Simulation summary

formula & space group & case & theory & result & measured \\
\hline
ordered In0.8Al0.2As & No. 119 & -2.4% uniaxial strain parallel to [100] & r2SCAN & energy relative to the unstrained structure 4.404 meV per atom; uniaxial stress (+ tensile, − compressive) -2.142 GPa & - \\
In2GaSe3 & - & sheet, -1% uniaxial strain along the shortest lattice vector & PBEsol & IP 5.87 eV & - \\
Sc2GaAlO6 & No. 187 & -3.6% isotropic strain within the (11-20) plane & mBJ & calculated lowest direct band-gap energy E_dir 5.774 eV & - \\
Sc3AlGaN5 & No. 44 & +2.25% (010) biaxial strain, out-of-plane dimension fixed & r2SCAN & frequency of the lowest Γ-point optical mode (negative values denote imaginary frequencies) -70.28 cm⁻¹; mean electronic dielectric constant ε_∞ 8.119; directionally averaged long-wavelength refractive index 2.849 & - \\
CsNaSnF6 & No. 156 & - & PBEsol & E_form -2.68 eV/atom & - \\
CrBr3 & - & sheet, biaxially strained in plane by +0.5% & PBE & IP 6.32 eV & - \\
FeIn2 & Fmmm & on the lattice of FeSn2 & PBE & density of electronic states g(E) within roughly 0.4 eV on either side of the Fermi level 0.727 states/eV per atom; largest single-site spin moment (m_max) 2.071 Bohr magnetons & - \\
Ti2TaCu3 & No. 156 & - & EAM (force field) & frequency of the lowest Γ-point optical mode (negative values denote imaginary frequencies) 35.46 cm⁻¹ & - \\
Na3LiS4 & P-6m2 & -3% uniaxial strain along [0001], other dimensions held & GW (G0W0 from PBE) & calculated lowest direct band-gap energy E_dir 2.929 eV & - \\
LiZn & No. 166 & external pressure of 3 GPa & PET-OMat-S (machine-learned potential) & average volume per atom 14.2 Å3/atom & LiZn (Fd-3m) at ambient pressure: volume = 15.14 Å³/atom (diffraction) \\
ZrTiSSe3 & No. 156 & external pressure of 3 GPa & rev-vdW-DF2 & average volume per atom 21.0 Å3/atom & - \\
Sr3ZrSn2O9 & No. 164 & - & PBE0 & calculated VBM–CBM gap 5.22 eV & - \\
In2Ga4As5Sb & No. 156 & +1% uniaxial strain parallel to [11-20] & r2SCAN & mean lateral strain ε_lat -0.235 % & - \\
GeBi2Sb2Te7 & No. 164 & -2.4% isotropic strain within the (0001) plane & LDA & calculated VBM–CBM gap 0.00 eV & - \\
Sc2YAlN4 & No. 8 & - & GW (G0W0 from PBEsol) & calculated VBM–CBM gap 1.40 eV & - \\
rock-salt NaF & Fm-3m & +1.5% biaxial strain in the (111) plane & GW (G0W0 from PBE) & calculated lowest direct band-gap energy E_dir 10.45 eV & unstrained NaF (NaCl structure, Fm-3m): band gap = 11.6 eV \\